| compound | space group | case | method | result | lab value |
|---|---|---|---|---|---|
| ordered K0.5Li0.5NbO3 | No. 146 | - | GGA-PBE | unit cell dimension a 5.643 angstrom; c 14.20 angstrom; mass per unit volume 4.170 g/cm3; nearest-neighbor distance averaged over all atoms 1.985 angstrom; mean Nb–neighbor distance (3 nearest neighbors) 1.883 angstrom | - |
| LiCoAs | No. 129 | (100) facet, 9.4 Å thin film | GGA-PBE | density of states within about 0.2 eV of the Fermi energy 0.674 states/eV per atom | - |
| Au | Fm-3m | (111) surface, 9.4 Å film | GGA-PBEsol | nearest-neighbor distance averaged over all atoms 2.891 angstrom; extent of the slab's atomic coordinates along the surface normal 7.096 angstrom; shortest interatomic distance 2.880 angstrom | - |
| ReSSe | No. 164 | - | PBE+D3(BJ) | mean atomic volume 17.8 A^3/atom | - |
| PtCuAl4 | No. 67 | (110) facet, 8.9 Å thin film | GGA-PBE | work function Φ 4.48 eV | - |
| Ca2Pt3O8 | R-3m | neutral Ca vacancy, 26-atom cell, from the pure elements | GGA-PBE | defect formation energy 7.57 eV | - |
| SnGe5 | No. 156 | neutral vacancy on the Ge sublattice (site 5 of 5), 24-site supercell, μ_Ge at the Ge-rich limit | PET-OMat-S (machine-learned potential) | defect formation energy 1.27 eV | - |
| Pb2SeS | P4/mmm | - | GGA-PBEsol | Debye temperature Θ_D from the average sound velocity 215.0 K | - |
| MoTaS4 | No. 187 | neutral vacancy on the Mo sublattice, 24-atom simulation cell, with respect to the elemental phases | PBE+D3(BJ) | defect formation energy 6.85 eV | - |
| YInN2 | No. 166 | (11-20) facet, 3.4 Å thin film | GGA-PBE | ionization potential (IP) 3.85 eV | - |
| sulvanite-type Cu3NbS4 | - | Ir on the Nb site, substitution level 1/4 | r2SCAN+SOC | ΔE_sub 4.87 eV | - |
| ordered ThSi0.5Ge0.5O4 | No. 119 | Al on the Ge site, substitution level 1/4 | r²SCAN | calculated widest band gap in the vicinity of the Fermi level 5.145 eV; calculated energy gap between occupied and unoccupied states 0.000 eV | - |
| Ti2SnSi3O12 | P1 | - | GGA-PBEsol | mean Sn–neighbor distance (4 nearest neighbors) 1.940 angstrom | - |
| FeMo2 | No. 164 | (11-20) facet, 8.7 Å thin film | PET-OMat-S (machine-learned potential) | surface formation energy 2.54 J/m² | - |
| MnNi2 | No. 139 | (110) facet, 5.6 Å thin film | GGA-PBE | largest atomic spin magnetic moment 3.760 μ_B | - |
| Bi2Te2Se | No. 166 | two-dimensional crystal, 3 ML | PBE+D3(BJ) | calculated smallest direct gap 0.368 eV | bulk Bi2Te2Se (kawazulite, rhombohedral tetradymite-type, R-3m): band gap 0.3 eV (single crystal, 295 K, infrared reflectance with Kramers-Kronig analysis) |